Calculated properties

Formula & Space group & Case & Method & Remark & Result & expt. \\
\hline
Ba$_2$HgSb$_2$ & Cmc2$_1$, no. 36 & - & HSE06 & - & computed largest gap near E$_F$ 0.570 eV; computed E$_{gap}$ (HOMO-LUMO) 0.570 eV & - \\
Rb$_2$ThCl$_2$I$_4$ & C2/m, no. 12 & neutral O interstitial, 36 atoms/cell & r2SCAN+rVV10 & - & computed largest gap near E$_F$ 2.752 eV; computed E$_{gap}$ (HOMO-LUMO) 2.752 eV & - \\
CsRb$_2$IrO$_4$ & I$\bar{4}$m2, no. 119 & neutral native O interstitial, 32 atoms/cell & vdW-DF-C09 & doubtful & computed largest gap near E$_F$ 0.602 eV & - \\
ordered Cd$_{0.2}$Zn$_{0.8}$O & I$\bar{4}$, no. 82 & - & DD-RSH-CAM & - & computed largest gap near E$_F$ 3.096 eV; computed E$_{gap}$ (HOMO-LUMO) 3.096 eV & - \\
MgZn$_7$S$_7$Te & P1, no. 1 & Bi at the Zn position (site 3 of 7), on 1 of 14 sublattice sites & HSE06 & - & computed largest gap near E$_F$ 1.506 eV; computed E$_{gap}$ (HOMO-LUMO) 0.000 eV & - \\
Sc$_2$S$_3$ & Fddd, no. 70 & - & LDA & - & computed largest gap near E$_F$ 0.856 eV; computed E$_{gap}$ (HOMO-LUMO) 0.856 eV & band gap 2.8 eV \\
CdZnSSe & Pmm2, no. 25 & B at the Zn position (site 2 of 3), on 1 of 6 sublattice sites & HSE06 & doubtful: a missing or small moment may come from starting with too little spin, or none & computed largest gap near E$_F$ 1.534 eV; total magnetization of the cell 0.000 μB; largest local magnetic moment (spin contribution) 0.000 μB & Cd0.5Zn0.5S0.5Se0.5 (wurtzite, P63mc): band gap 2.43 eV (film, 300 K, optical transmission) \\
La$_2$Cd$_2$PSbO$_2$ & P4mm, no. 99 & - & HSE06 & - & computed largest gap near E$_F$ 1.405 eV; computed E$_{gap}$ (HOMO-LUMO) 1.405 eV & - \\
Pb$_2$SeO$_4$F$_2$ & C2/c, no. 15 & P at the O position (site 1 of 2), on 1 of 16 sublattice sites & HSE06 & - & computed largest gap near E$_F$ 1.985 eV; computed E$_{gap}$ (HOMO-LUMO) 1.985 eV; total magnetization of the cell 1 μB; largest local magnetic moment (spin contribution) 0.459 μB & - \\
Cs$_4$Ag$_2$PBi & Amm2, no. 38 & neutral missing Ag atom, 32 atoms/cell & SCAN+rVV10 & - & computed largest gap near E$_F$ 1.131 eV; computed E$_{gap}$ (HOMO-LUMO) 0.000 eV & - \\
In$_7$GaAs$_7$Sb & Cm, no. 8 & neutral missing In atom (site 4 of 5), 32 atoms/cell & HSE06 & doubtful: a missing or small moment may come from starting with too little spin, or none & computed largest gap near E$_F$ 0.227 eV; computed E$_{gap}$ (HOMO-LUMO) 0.000 eV & - \\
LaYO3 & P-6m2 & neutral Y-on-La antisite, 45-atom cell & RS-DDH & - & computed largest gap near E$_F$ 4.281 eV; computed E$_{gap}$ (HOMO-LUMO) 4.281 eV & - \\
α-Al$_2$O$_3$ & - & P at the Al position, on 1 of 16 sublattice sites & PBEsol & - & computed largest gap near E$_F$ 3.334 eV; computed E$_{gap}$ (HOMO-LUMO) 3.334 eV & undoped Al2O3 (α, R-3c): band gap 8.8 eV (300 K) \\
Ga$_5$Al$_3$P$_2$As$_6$ & Pm, no. 6 & - & HSE06 & - & computed largest gap near E$_F$ 1.889 eV; computed E$_{gap}$ (HOMO-LUMO) 1.889 eV & - \\
rosiaite-type MnSb$_2$O$_6$ & - & Bi at the Sb position, doped with 16.7% bismuth & r2SCANh & - & computed largest gap near E$_F$ 1.452 eV; computed E$_{gap}$ (HOMO-LUMO) 1.452 eV; total magnetization of the cell 15 μB; largest local magnetic moment (spin contribution) 4.503 μB & MnSb2O6 (P321): band gap 1.78 eV (nanostructure, photoacoustic spectroscopy) \\
triclinic O$_{9}$S$_{2}$U & P$\bar{1}$ & neutral O vacancy defect (site 4 of 9), 24 atoms/cell & SCAN+rVV10 & - & computed largest gap near E$_F$ 2.634 eV; computed E$_{gap}$ (HOMO-LUMO) 2.634 eV & - \\
BeHg$_6$Te$_7$ & R3, no. 146 & neutral missing Te atom (site 2 of 3), 28 atoms/cell & HSE06 & - & computed largest gap near E$_F$ 1.091 eV; computed E$_{gap}$ (HOMO-LUMO) 1.091 eV & - \\
MgCd$_4$Zn$_3$S$_8$ & Cm, no. 8 & Cu at the Cd position (site 3 of 4), doped with 12.5% copper & vdW-DF-C09 & doubtful: the moment doesn't fit the electron count, so bands are partly filled on this k-mesh & computed largest gap near E$_F$ 1.368 eV; computed E$_{gap}$ (HOMO-LUMO) 0.000 eV & - \\
Sr2MnZnO2S2 & Cm & neutral Mn vacancy, 32-atom cell & HSE06 & - & computed largest gap near E$_F$ 1.918 eV; computed E$_{gap}$ (HOMO-LUMO) 0.669 eV; total magnetization of the cell 5 μB; largest local magnetic moment (spin contribution) 4.130 μB & - \\
CaV$_2$O$_5$ & P2$_1$/m, no. 11 & Ir at the Ca position, on 1 of 4 sublattice sites & PBEsol & doubtful: it relaxed to a cell whose proportions differ from the given one's by over 8% & computed largest gap near E$_F$ 0.240 eV; computed E$_{gap}$ (HOMO-LUMO) 0.000 eV & - \\
Sr$_2$BN$_2$F & Pnma, no. 62 & - & HSE06 & - & computed largest gap near E$_F$ 3.764 eV; computed E$_{gap}$ (HOMO-LUMO) 3.764 eV & - \\
CdSiP$_2$ & I$\bar{4}$2d, no. 122 & - & LDA & - & computed largest gap near E$_F$ 1.236 eV; computed E$_{gap}$ (HOMO-LUMO) 1.236 eV & band gap 2.1 eV (single crystal) \\
ordered Hg$_{0.6}$Zn$_{0.4}$Te & C2, no. 5 & Cd at the Hg position (site 2 of 2), on 1 of 9 sublattice sites & PBE0 & - & computed largest gap near E$_F$ 1.406 eV; computed E$_{gap}$ (HOMO-LUMO) 1.406 eV & - \\
HgTl$_2$F$_2$ & I4/mmm, no. 139 & - & r2SCAN-L & - & computed largest gap near E$_F$ 1.340 eV; computed E$_{gap}$ (HOMO-LUMO) 1.340 eV & - \\
In$_4$GaAl$_3$N$_8$ & Pm, no. 6 & - & DD-r2SCANH & - & computed largest gap near E$_F$ 2.480 eV; computed E$_{gap}$ (HOMO-LUMO) 2.480 eV & - \\
layered LiNbO$_2$ & - & Na at the Li position, doped with 12.5% sodium & evGW@r2SCAN & - & computed largest gap near E$_F$ 2.727 eV; computed E$_{gap}$ (HOMO-LUMO) 2.727 eV & - \\
AlB$_4$N$_5$ & Imm2, no. 44 & - & DD-r2SCANH & - & computed largest gap near E$_F$ 5.552 eV; computed E$_{gap}$ (HOMO-LUMO) 5.552 eV & - \\
NaSnF$_2$Cl & P2$_1$/m, no. 11 & - & HSE06 & - & computed largest gap near E$_F$ 4.702 eV; computed E$_{gap}$ (HOMO-LUMO) 4.702 eV & - \\
Ag$_3$AsS$_4$ & I$\bar{4}$2m, no. 121 & - & DSH & - & computed largest gap near E$_F$ 1.994 eV; computed E$_{gap}$ (HOMO-LUMO) 1.994 eV & - \\
LaTa$_3$O$_9$ & Pnma, no. 62 & neutral missing O atom (site 4 of 6), 52 atoms/cell & RS-DDH & - & computed largest gap near E$_F$ 3.104 eV; computed E$_{gap}$ (HOMO-LUMO) 1.256 eV & undoped LaTa3O9 (perovskite): band gap 3.87 eV \\
NaHCN$_2$ & Pbcm, no. 57 & neutral missing N atom (3-fold site), 40 atoms/cell & BLYP & doubtful & computed largest gap near E$_F$ 2.448 eV & - \\
Li$_5$HF$_4$ & R$\bar{3}$m, no. 166 & Cl at the F position (site 1 of 2), on 1 of 16 sublattice sites & vdW-DF3-opt1 & - & computed largest gap near E$_F$ 5.054 eV; computed E$_{gap}$ (HOMO-LUMO) 5.054 eV & - \\